At the PET-OMat-S (machine-learned potential) level, Cd3PbS4 (Amm2) shows a formation energy from the elements of -0.54 eV atom⁻¹.
According to MS2, SnRh2Ir (I4/mmm) has an average DOS within approximately ±0.2 eV of the Fermi level of 1.088 states/eV per atom and an average Fermi velocity of 2.349 10⁵ m/s.
At the PBE level, rock salt YN (Fm-3m) shows a VRH Poisson's ratio of 0.201, a longitudinal sound velocity vl (polycrystalline) of 7.458 km s⁻¹, a transverse sound velocity vt of the polycrystalline aggregate of 4.562 km s⁻¹ and a Debye characteristic temperature from elastic data of 609.9 K.
At the PBEsol level, InLiTe2 (P3m1) (+1.5% biaxial strain in the (0001) plane) shows a lowest zone-center optical phonon frequency (negative if imaginary) of 33.89 cm⁻¹.
At the PBEsol level, Bi2OSeCl2 (P-4m2) (on the lattice of Bi2OSCl2) shows a mean nearest-neighbor separation of 2.784 Å and a mean distance d_avg of the 4 nearest atoms from the Se site of 2.608 Å.
At the r2SCAN level, Pb2SeTe (Pm) (+3% biaxial strain in the (010) plane) shows an average in-plane stress (tensile positive) of 1.563 GPa and a harmonic mean of the directional hole effective masses of 0.232 mₑ.
According to MACE-MPA-0 (machine-learned potential), Sn2CuAg5 (Pmm2) (-4.5% uniaxial strain along [100]) has a cell volume per atom of 18.5 Å³/atom.
In experiments on unstrained EuSe (NaCl type, Fm-3m), the ordered moment is 6.96 μB (for Eu, extrapolated to 0 K). At the PBEsol level, EuSe (Fm-3m) (on the lattice of EuS) shows an average Fermi velocity of 1.867 10⁵ m/s and a maximum local spin moment of 6.514 μ_B.
At the LAK level, WMo (Cmmm) (-3.6% biaxial strain in the (001) plane) shows a cell volume per atom of 15.6 Å³/atom.
According to EAM (force field), NiPtCoFe (Pmmm) has a shear modulus (VRH average) of 51.75 GPa and a Young's modulus E in the Hill approximation of 142.0 GPa.
When TiO2 (I41/amd) is measured, the volume is 11.36 Å³/atom (diffraction). According to LDA, anatase TiO2 (I41/amd) has a cell volume per atom of 11.1 Å³/atom.
According to SevenNet-0 (machine-learned potential), Si2GeO6 (C2) (+2.4% biaxial strain in the (001) plane) has a cell volume per atom of 14.2 Å³/atom.
As measured, unstrained BaNi2As2 (C2/m) has a band gap of 0 eV (a metal, no gap). At the PBE level, BaNi2As2 (C2/m) (+2% biaxial strain in the (001) plane, other dimensions held) shows a calculated VBM–CBM gap of 0.00 eV.
According to PBEsol, Nb3TaAs2N2 (Cm) has a formation energy from the elements of -0.70 eV atom⁻¹.
According to PBE, MoNbTi2C4 (P2/m) (on the lattice of Ti2HfMoC4) has an average DOS within approximately ±0.2 eV of the Fermi level of 0.395 states/eV per atom.
At the MACE-MPA-0 (machine-learned potential) level, MoCrO6 (P4212) shows a lowest zone-center optical phonon frequency (negative if imaginary) of -353.1 cm⁻¹.